CsAuSi (P63/mmc) / r²SCAN / density 5.11 g/cm³ / energy above competing phases 86 meV/atom / cohesive energy 3.18 eV/atom / states at Fermi level 0.28 per eV per atom
Zn2GaTaN4 (I-4) / HSE / calculated least direct gap 4.40 eV / calculated band gap with spin-orbit coupling 3.62 eV
Y3InTe6 (I41/amd) / r²SCAN / volume 37.0 Å³/atom
tantalum oxytriiodide (TaOI3) (C2/m) / r²SCAN+rVV10 / formation energy -1.26 eV/atom
Mg3Ga3N5 (P2/m) / the Wannier-Mott model (on r²SCAN's masses and permittivity) / binding energy of the exciton by the Wannier-Mott model 0.073 eV / radius of the exciton by the Wannier-Mott model 18.8 Å
Zr5Al3 (I4/mcm) / r²SCAN / shear modulus 58 GPa / Young's modulus 147 GPa
GaRh3O6 (R3), temperature: 900, bands: hse06, carriers: electrons, doping: 19 / perturbation theory (r²SCAN) / electronic permittivity, as AMSET was given it 10.1
PbHfN2 (R-3m) / r²SCAN+rVV10 / volume 14.4 Å³/atom
LiBe2AlSe4 (I-4) / evGW0 / calculated band gap 4.51 eV
Nd2BiO2 (I4/mmm) / r²SCAN, for the best-conducting or the mean polarisation / energy of the lowest plasmon for the best-conducting or the mean polarisation 2.16 eV
ZrMoN2(101) (Pnma) / r²SCAN / work function 3.51 eV
Y3Pd7Au2 (Cmmm), spin-orbit: if heavy / the Boltzmann equation for a metal (on r²SCAN's electron-phonon coupling, with PBEsol's spin-orbit correction) / phonon-limited resistivity at 300 K in r2SCAN, with any correction for spin-orbit coupling 6.62 μΩ cm / phonon-limited resistivity at 300 K along the best direction in r2SCAN, with any correction for spin-orbit coupling 5.82 μΩ cm / ratio of the highest to the lowest resistivity by direction in r2SCAN, with any correction for spin-orbit coupling 1.25 / mean free path of electrons at 300 K in r2SCAN, with any correction for spin-orbit coupling 52.0 nm / Drude lifetime of the electrons at 300 K in r2SCAN, with any correction for spin-orbit coupling 60.8 fs / resistivity at 300 K of a square wire 8 nm wide in r2SCAN, with any correction for spin-orbit coupling 23.6 μΩ cm
PtTaN2 (P63/mmc) / r²SCAN / shear modulus 89 GPa / Young's modulus 239 GPa
Na3LaN (P4/nmm) / r²SCAN / volume 29.6 Å³/atom
Cr(IO3)(SeO3) (P3) / r²SCAN+U / largest longitudinal piezoelectric stress coefficient 1.29 C/m² / largest longitudinal piezoelectric strain coefficient 35.1 pC/N / largest piezoelectric shear coefficient 30.1 pC/N / hydrostatic piezoelectric coefficient 25.1 pC/N / least principal strain coefficient in a field along the polar axis -5.0 pC/N / largest transverse coefficient e31,f of a clamped film 0.42 C/m²
La2NiGe6 (Cmce) / r²SCAN / formation energy -0.59 eV/atom
Ta2WFe (Fm-3m) / r²SCAN / formation energy -0.01 eV/atom
Bi2Th2O6Se (Pnnm) / HSE / calculated least direct gap 1.85 eV / density 9.65 g/cm³ / energy above competing phases 21 meV/atom
Mo4Te5Se3 (Pm) / r²SCAN+rVV10 / formation energy -0.45 eV/atom
ScMn2 (Cmcm) / r²SCAN / volume 17.3 Å³/atom
PdBi2 (Fm-3m), spin-orbit: if heavy / Allen and Dynes's formula (on r²SCAN's linear response, with PBEsol's spin-orbit correction) / superconducting temperature by isotropic Eliashberg theory 0.3 K / superconducting temperature by anisotropic Eliashberg theory in r2SCAN, with any correction for spin-orbit coupling 0.3 K / coherence length without defects in r2SCAN, with any correction for spin-orbit coupling 2536 nm [experiment: PdBi2 (monoclinic, α): superconducting temperature 1.7 K]
B2 ScPt (Pm-3m) / GGA-PBEsol / volume 17.3 Å³/atom [experiment: volume 17.48 Å³/atom (diffraction)]
delafossite AgAlO2 (R-3m) / r²SCAN / density 6.29 g/cm³ / energy above competing phases -59 meV/atom / cohesive energy 5.22 eV/atom
tin(IV) fluoride (SnF4) (I4/mmm) / optB86b-vdW / magnetic moment 0.00 μB/atom